Simulation summary

r2SCAN+rVV10 predicts that potassium beryllium fluoride (K₃Be₂F₇) (space group C2/c) (nonmagnetic calculation) has an enthalpy of formation of -3.4 eV per atom.
DFT (r2SCAN) predicts that Na₂SiO₃ (space group Cmc2₁) has an εs of 5.
hybrid DFT (HSE06) predicts that LiCuZrS3 (space group Cmcm) has a calculated band gap of 1.3 eV.
DFT (r2SCAN) gives Li₃PS₄ (space group R3m) a theoretical density of 2.02 g cm⁻³, a decomposition energy (negative if stable) of 67 meV/atom and a cohesive energy of 3.50 eV per atom.
DFT (r2SCAN) gives potassium tantalum oxide (KTaO₃) (space group Pm3̄m) a G-modulus of 135 GPa and an elastic modulus of 334 GPa. Experimentally, it has a shear modulus of 124 GPa and a Young's modulus of 316 GPa.
r2SCAN+rVV10 predicts that Ta₄Sc₂O₂Se₁₁ (space group P3̄m1) has a theoretical density of 7.52 g cm⁻³, a decomposition energy (negative if stable) of 173 meV/atom, a cohesive energy of 5.38 eV per atom and a DOS at EF of 0.26 per eV per atom.
DFT (r2SCAN) predicts that Sc6IrAlSn (space group P-6) has an enthalpy of formation of -0.6 eV per atom.
r2SCAN, of the electrons alone, at long wavelengths gives sodium gold arsenide (Na₂AuAs) (space group Cmcm) a Δn of 2.106 and a refractive index of 3.632.
a calculation of effective masses (r2SCAN on HSE06's structure, without spin-orbit coupling) predicts that Sr2HgWO6 (space group Fm-3m) has a r2SCAN-calculated average mh* of 0.60 m_0, a conduction-band density of states effective mass of 7.68 m_0, a m*e along the lightest axis of 2.93 m_0, a heaviest principal electron mass of 2.93 m_0, a CB to CB+1 separation ΔE at the CBM k-point of 0.04 eV and a hole DOS mass of 7.15 m_0.
DFT (PBEsol) predicts that cesium palladium hydride (Cs₂PdH₂) (space group I4/mmm) has a volume of 25 Å³ per atom.
the Bethe-Salpeter equation (on r2SCAN's bands) predicts that CHAsO (space group Pmn2₁) has a lowest singlet exciton binding energy from the Bethe–Salpeter equation of 0.440 eV, a total oscillator strength of the lowest bright exciton of 0.95 per nm³, an oscillator strength of the first bright exciton along its strongest polarization direction of 2.9 per nm³ and an energy of the lowest singlet exciton relative to the lowest triplet of 34.6 meV.
r2SCAN, for the best-conducting or the mean polarisation predicts that ThIrGa intermetallic (space group P6̄2m) has a lowest plasmon energy for the electric field along the most conductive direction or averaged over directions of 15.22 eV.
a fit to the RPA's screening (on r2SCAN's bands) gives cesium silver cadmium selenide (CsAgCdSe₂) (space group Cmme) a reciprocal screening length of 1.20 Å⁻¹.
rev-vdW-DF2 gives Hg₃GeF₆ (space group P2/m) a theoretical density of 7.06 g cm⁻³ and a decomposition energy (negative if stable) of 29 meV/atom.
DFT (r2SCAN) gives lanthanum protactinium oxide (LaPaO₄) (space group R3̄m) a calculated band gap of 3.6 eV.
a learned potential, Reuss's bound at 300 K, on a structure that the potential relaxed and DFT didn't gives zirconium niobium lead arsenide (Zr₃Nb₂Pb₃As) (space group P6₃/mcm) a Reuss-averaged bulk modulus BR at room temperature (ML potential) of 124.7 GPa.
DFT (r2SCAN) gives lithium palladium copper hydride (LiPdCuH₂) (space group P3m1) a net magnetic moment μ of 0.0 μ_B/atom.
r2SCAN+rVV10, from the optical spectrum predicts that lutetium selenide (LuSe₃) (space group P4/nmm) has a Drude plasma frequency of 6.66 eV.
BEEF-vdW predicts that YbCd₃ intermetallic (space group P6₃/mmc) has a volume of 26 Å³ per atom.
r2SCAN with independent particles and G0W0's gap, at long wavelengths gives Sr(HF)2(HF2)F (space group P1) (gap: G0W0, wavelength: 150, thickness: 500) a n(0) (IPA) of 1.33 and an independent-particle birefringence Δn in the long-wavelength limit of 0.046.
r2SCAN+rVV10 predicts that thallium lanthanum selenide (TlLaSe₃) (space group Pmmn) has an enthalpy of formation of -1.3 eV per atom.
DFT (r2SCAN) predicts that AuCd-type PtNb has a volume of 16 Å³ per atom.
DFT (r2SCAN) gives lithium calcium copper antimonide (LiCaCu₂Sb₂) (space group P3̄m1) an enthalpy of formation of -0.6 eV per atom.
DFT (r2SCAN) predicts that KSCN (space group Pmn2₁) has a net magnetic moment μ of 0.0 μ_B/atom.
hybrid DFT (HSE06) predicts that TiO₅S (space group P4/n) has a calculated band gap of 5.1 eV.
DFT (r2SCAN) predicts that defect chalcopyrite ZnGa2S4 (space group I-4) has an εs of 9.
r2SCAN+rVV10 gives BeB₂Te₄ (space group I4̄) a volume of 22 Å³ per atom.
r2SCAN+rVV10 gives calcium hafnium sulfide (CaHf₂S₄) (space group R3̄m) a theoretical density of 6.10 g cm⁻³, a decomposition energy (negative if stable) of 147 meV/atom, a cohesive energy of 5.83 eV per atom and a DOS at EF of 0.46 per eV per atom.
DFT (r2SCAN) predicts that YPbSn₂ intermetallic (space group P4/mmm) has a theoretical density of 8.22 g cm⁻³, a decomposition energy (negative if stable) of 99 meV/atom, a cohesive energy of 3.74 eV per atom and a DOS at EF of 0.55 per eV per atom.
r2SCAN+rVV10 gives rhombohedral Al₄C₃ a calculated band gap of 1.7 eV. As measured, Al4C3 (R-3m) has a band gap of 2.3 eV (single crystal, optical absorption).
r2SCAN+rVV10 predicts that SrHg2O2 (space group C2/m) has a net magnetic moment μ of 0.0 μ_B/atom.
hybrid DFT (HSE06) gives NaCuZrS3 (space group Cmcm) a calculated direct gap Eg^dir of 1.42 eV. In the lab, it shows a band gap of 1.4 eV (powder, diffuse reflectance).